1. LiH in Fm-3m: r²SCAN bulk modulus 36 GPa; vs measured: bulk modulus 33.7 GPa
2. Tl<sub>4</sub>Nb<sub>2</sub>S<sub>11</sub> (thallium niobium sulfide) in P-1, triclinic, on the r2SCAN+rVV10 structure: r²SCAN+rVV10 with independent particles and HSE06's gap, where absorption reaches 1 per μm (remark: by direct transitions alone, 0.08 eV above the indirect gap) theoretical optical bandgap (E<sub>g</sub>^opt) 1.91 eV
3. InI (indium(I) iodide) in Cmcm, orthorhombic: RPBE (remark: it relaxed far from the starting structure) low-frequency dielectric constant 38.4; vs measured: static permittivity 26 (orthorhombic, 298 K)
4. chalcopyrite AgFeSe<sub>2</sub>: vdW-DF2 unit cell dimension a 6.128 angstrom, unit cell dimension c 11.310 angstrom
5. SrMgSnSe<sub>4</sub> (strontium magnesium tin selenide) in Fdd2, orthorhombic: HSE06+D3 theoretical minimum direct band gap 2.94 eV
6. Bi2 Cl3 Cs3 I6 in P-3m1, trigonal: HSE06, corrected for spin-orbit coupling theoretical bandgap energy 2.05 eV; vs measured: band gap 2.07 eV
7. NaCl-type barium sulfide: r²SCAN unit cell dimension a 6.448 angstrom; vs measured: a = 6.389 Å (experiment)
8. In(OH)<sub>3</sub> (indium hydroxide) in R-3, rhombohedral: revPBE+D3 unit cell dimension a 11.365 angstrom, unit cell dimension c 6.889 angstrom
9. YGa<sub>2</sub> intermetallic in P6/mmm, hexagonal: PBE+D3 formation enthalpy -0.71 eV atom⁻¹; vs measured: formation enthalpy -204 kJ/mol, or -0.706 eV per atom (give or take 0.024, by direct synthesis calorimetry)
10. Tl<sub>4</sub>CdI<sub>6</sub> (thallium cadmium iodide) in P4/mnc, tetragonal: r²SCAN+rVV10 formation enthalpy -0.74 eV atom⁻¹
11. alpha-cadmium sulphate: r²SCAN unit cell dimension a 6.577 angstrom, b 4.709 angstrom, unit cell dimension c 4.742 angstrom; vs measured: a = 6.558, b = 4.698, c = 4.719 Å (diffraction, on the paper's own axes)
12. alpha-samarium in R-3m, rhombohedral: r²SCAN (remark: in its own antiferromagnetic order; 4f moments left out) net spin moment 0.00 μB/atom
13. Bi2ZnB2O7 in Pba2: BLYP ε<sub>∞</sub> 4.50
14. mullite-type Bi<sub>2</sub>Fe<sub>4</sub>O<sub>9</sub>: PBE spin magnetic moment μ<sub>S</sub> on the iron atom 3.55 Bohr magnetons, spin magnetic moment μ<sub>S</sub> on the oxygen atom 0.17 Bohr magnetons; vs measured: ordered moment 3.73 μB (single crystal, for Fe, 15 K, single-crystal neutron diffraction)
15. La<sub>3</sub>LuSe<sub>6</sub> (lanthanum lutetium selenide) in Pnnm, orthorhombic: HSE06+D3 unit cell dimension a 14.472 angstrom, b 17.395 angstrom, unit cell dimension c 4.113 angstrom; vs measured: a = 14.62, b = 17.574, c = 4.154 Å (193 K, diffraction, on the paper's own axes)
16. CeS in Fm-3m: LAK cell volume per atom 25.6 Å³/atom; vs measured: volume 24.11 Å³/atom (diffraction)
17. magnesium aluminate spinel in Fd-3m, cubic, on the r2SCAN structure: DD-RSH-CAM theoretical minimum direct band gap 9.32 eV
18. SrHfO<sub>3</sub> (strontium hafnate) in Pnma, orthorhombic: LDA formation enthalpy -3.71 eV atom⁻¹; vs measured: formation enthalpy -426.26 kcal/mol (298 K)
19. Ge2 Na2 S6 Zn1 in Cc, monoclinic: rev-vdW-DF2 unit cell dimension a 7.254 angstrom, b 12.392 angstrom, unit cell dimension c 11.498 angstrom, unit-cell angle β 99.94 degrees
20. monoclinic sodium nickel oxide: HSE06 theoretical bandgap energy 2.43 eV
21. Ni3TeO6 in R3: rVV10 cell volume per atom 10.8 Å³/atom; vs measured: volume 10.37 Å³/atom (292 K, diffraction)
22. CuF in F-43m: r²SCAN unit cell dimension a 4.780 angstrom
23. MgFe<sub>2</sub>O<sub>4</sub> (magnesium ferrite) in Imma, orthorhombic: r²SCANh (remark: without LO-TO splitting) maximum zone-center phonon frequency (no LO-TO splitting) 713 cm^-1
24. Hf<sub>2</sub>Au intermetallic in I4/mmm, tetragonal: B3LYP cell volume per atom 21.1 Å³/atom; vs measured: volume 20.19 Å³/atom (diffraction)
25. tetragonal potassium hydrogen difluoride: LDA (remark: the highest of several in any direction) wavenumber of the LO mode at the zone centre 1979 cm^-1
26. Cr (chromium) in Im-3m, cubic: r²SCAN cell volume per atom 13.0 Å³/atom; vs measured: volume 11.99 Å³/atom (diffraction)
27. CeRu2Si2 in I4/mmm: r²SCAN0 unit cell dimension a 4.204 angstrom, unit cell dimension c 9.814 angstrom; vs measured: a = 4.185, c = 9.794 Å (diffraction)
28. fluorite-type LaH2 in Fm-3m: HSEsol net spin moment 0.00 μB/atom
29. rutile tin dioxide in P4<sub>2</sub>/mnm, tetragonal: BLYP low-frequency dielectric constant 13.5; vs measured: static permittivity 14 (cassiterite, natural mineral grains)
30. inverse spinel nickel ferrite in Imma, orthorhombic: HSE06+D3 (remark: D3 may have made this false) unit cell dimension a 5.883 angstrom, b 5.861 angstrom, unit cell dimension c 8.255 angstrom
31. MnGa<sub>4</sub> intermetallic in Im-3m, cubic: revPBE (remark: in its own antiferromagnetic order) net spin moment 0.00 μB/atom
32. LuAu2 in I4/mmm: vdW-DF-cx formation enthalpy -0.88 eV atom⁻¹